BaPI (Cc) (+2.4% biaxial strain in the (010) plane) was studied in PET-OMat-S (machine-learned potential), where its cell volume per atom equals 38 Å³ per atom.
Within HSE06@PBE, KTaO3 (Pm-3m) (started as P4/mbm) is found to have a calculated bandgap energy of 3.9 eV. As measured, KTaO3 (Pm-3m) has a band gap of 3.5 eV (perovskite).
In3Cu5O4 (P2) was studied in DFT-r2SCAN, where its cell volume per atom equals 16 Å³ per atom.
Within DFT-r2SCAN, Fe3In2 (R-3m) is found to have a magnetic moment of 1.4 μB/atom.
Pb2SO5 (C2/m) was studied in PBE0@PBE, where its calculated smallest direct gap equals 5.264 eV.
K3Cl2Br (P-6m2) was studied in DFT-PBE (remark: without LO-TO splitting), where its ω_max(Γ) equals 181 cm⁻¹.
Within DFT-PBEsol, CsKTeCl6 (F-43m) is found to have a hole eff. mass (directional harmonic avg.) of 2.381 mₑ.
MoIr (P-3m1) was studied in WC (remark: doubtful: it includes the strain energy of another functional's geometry), where its ΔEf equals 0.1 eV atom⁻¹.
Within MACE-MPA-0 (machine-learned potential), ZnGeN2 (P21/c) (+0.75% biaxial strain in the (001) plane) is found to have a cell volume per atom of 13 Å³ per atom. In experiments on unstrained ZnGeN2 (Pna21), the volume is 11.40 Å³/atom (diffraction).
Within HSE06@PBE, MgZnO2 (R-3m) (-2.25% uniaxial strain along [0001], other dimensions held) is found to have a calculated bandgap energy of 4.7 eV. Experimentally, Mg0.5Zn0.5O (alloy) has a band gap of 4.5 eV (film).
Within DFT-HSE06, a nanosheet of ZrSSe is found to have a calculated smallest direct gap of 2.081 eV.
Within DFT-PBE, HfNb2N3 (I4/mmm) (on the lattice of HfZr2N3) is found to have a calculated bandgap energy of 0.0 eV.
Within DFT-r2SCAN, cubic K2SnBr6 is found to have a ΔEf of -1.5 eV atom⁻¹. In the lab, K2SnBr6 (phase not stated) shows a formation enthalpy of -1218 kJ/mol (298 K).
Fe13Sn3 (Pm-3m) was studied in SevenNet-0 (machine-learned potential), where its ΔEf equals 0.0 eV atom⁻¹.
Within DFT-PBE, Zr2Mo2InTe8 (Imm2) (-0.5% biaxial strain in the (001) plane) is found to have an average DOS within approximately ±0.4 eV of the Fermi level of 0.361 states/eV per atom, a spin polarization around the Fermi energy of -4.46 %, a max. atomic spin moment ms of 0.123 Bohr magnetons, an energy difference ΔE with respect to the unstrained lattice of 0.455 meV/atom and an avg. in-plane stress (+ = tension) of -0.393 GPa.
Within DFT-PBEsol, Sr2TiNbO6 (P4/mmm) (-3% biaxial strain in the (001) plane) is found to have a cell volume per atom of 12 Å³ per atom.